Formula & Space group & System & Functional & Result & experiment \\
\hline
ScIrZnGa & F-43m & (210) surface & r2SCAN & surface energy 1.18 J m⁻² & - \\
V$_{3}$In$_{2}$Sn$_{5}$ & Pmc2$_{1}$, orthorhombic & spin-unpolarized & r2SCAN & volumetric mass density 7.63 g/cc; cohesive energy 3.49 eV per atom; density of states at the Fermi level 0.599 per eV per atom & - \\
Sc$_{6}$Si & P6$_{3}$/mmc, hexagonal & - & r2SCAN & calculated E$_{gap}$ 0.00 eV & - \\
HfNb$_{2}$C$_{3}$ & C2/m, monoclinic & spin-unpolarized & r2SCAN & bulk elastic modulus 291 GPa & - \\
NbRuWTe$_{6}$ & Pmn2$_{1}$, orthorhombic & - & r2SCAN+rVV10 & volumetric mass density 8.12 g/cc; energy above the convex hull of competing phases 35 meV per atom; cohesive energy 4.42 eV per atom; density of states at the Fermi level 0.32 per eV per atom & - \\
MnS2 & Pnnm & - & r2SCAN+rVV10 & calculated E$_{gap}$ 0.00 eV & MnS2 (Pa-3): band gap = 2.0 eV (approximate value quoted from Zhou et al.) \\
FeIr3Al2 & P-3m1 & - & r2SCAN & volumetric mass density 14.10 g/cc; cohesive energy 6.29 eV per atom; density of states at the Fermi level 0.23 per eV per atom & - \\
V12Fe5B2 & P4/mbm & - & r2SCAN & volumetric mass density 6.65 g/cc; energy above the convex hull of competing phases 61 meV per atom; cohesive energy 5.05 eV per atom; density of states at the Fermi level 0.61 per eV per atom & - \\